DFT results

Within r2SCAN, Ta3B2C (Cmmm) is found to have an atomic volume of 11.4 Å^3/atom.
Within r2SCAN, Be5CO5 (Imm2) is found to have an atomic volume of 6.8 Å^3/atom.
Within r2SCAN+rVV10, HgGeSe3 (P222_1) is found to have an atomic volume of 27.8 Å^3/atom.
aluminum monosulfide (Pnma) was studied in r2SCAN, where its atomic volume equals 22.5 Å^3/atom.
Within r2SCAN, ZnGeAsP (Cc) is found to have an atomic volume of 21.2 Å^3/atom.
Ba11CdTe4O24 (I4_1/a) was studied in r2SCAN+rVV10, where its atomic volume equals 16.0 Å^3/atom.
Within optB86b-vdW, Y2Te3 (Cmcm) is found to have an atomic volume of 31.6 Å^3/atom.
Gd2MgSiO6 (P2_1/c) was studied in r2SCAN, where its atomic volume equals 10.5 Å^3/atom.
ordered In0.5GaAl0.5BiSb (Fmm2) was studied in r2SCAN, where its atomic volume equals 32.0 Å^3/atom.
Within r2SCAN+rVV10, Cs5SnBi2P (P2_1/c) is found to have an atomic volume of 44.4 Å^3/atom.
In the lab, CuO (C2/c) shows a volume of 10.13 Å³/atom (diffraction). Within r2SCAN+U, copper(II) oxide (Pbam) is found to have an atomic volume of 10.4 Å^3/atom.
magnesium bismuthide (P4_2/nmc) was studied in r2SCAN, where its atomic volume equals 31.3 Å^3/atom.